Simulation summary

According to r2SCAN, KCu4AsS4 [P21] has a lattice constant a of 6.496 Å, a lattice constant b of 6.381 Å, a lattice constant c of 9.568 Å and a cell angle β of 102.98 degrees. Experimentally, Na3Sb (P63/mmc) has a = 5.366 Å. According to RPBE, Na3As-type Na3Sb has a lattice constant a of 5.455 Å and a lattice constant c of 9.707 Å. In experiments on Ag2MoO4 (Fd-3m), a = 9.26 Å (spinel). According to r2SCAN+D3, spinel Ag2MoO4 (remark: D3 may have made this false) has a lattice constant a of 9.248 Å. Experimentally, Cs5P5Se12 (P-4) has a = 13.968, c = 7.546 Å (292 K, diffraction). At the PBEsol level, Cs5P5Se12 [#81] shows a lattice constant a of 13.874 Å and a lattice constant c of 7.468 Å. Experimentally, LaAl3 (P63/mmc) has a = 6.667, c = 4.616 Å (hexagonal, precipitate in Ti alloy). At the rev-vdW-DF2 level, Ni3Sn-type LaAl3 [#194] shows a lattice constant a of 6.670 Å and a lattice constant c of 4.598 Å. Experimentally, K2O2 (Cmce) has a = 6.736, b = 7.001, c = 6.479 Å (diffraction, on the paper's own axes). At the r2SCAN level, K2O2 [#64] shows a lattice constant a of 6.694 Å, a lattice constant b of 6.961 Å and a lattice constant c of 6.450 Å. Experimentally, Ba2YCu3O7 (Pmmm) has a = 3.813, b = 3.881, c = 11.63 Å (diffraction, on the paper's own axes). At the BEEF-vdW level, Y-123 (Ba2YCu3O7) shows a lattice constant a of 3.837 Å, a lattice constant b of 3.960 Å and a lattice constant c of 11.887 Å. Experiment gives BaZrO3 (Pm-3m) a = 4.192 Å (cubic perovskite, powder, 300 K, X-ray diffraction). According to PBE+D3, cubic perovskite BaZrO3 has a lattice constant a of 4.203 Å.